Simulation summary

ScRh3 (Pm-3m) / LDA / formation energy: -0.62 eV atom⁻¹ [observed: formation enthalpy = -207 kJ/mol (give or take 0.015, by direct synthesis calorimetry)]
beta-pyrochlore KO6Os2 / optB86b-vdW / unit-cell edge length a: 10.133 Å [observed: a = 10.099 Å (β-pyrochlore)]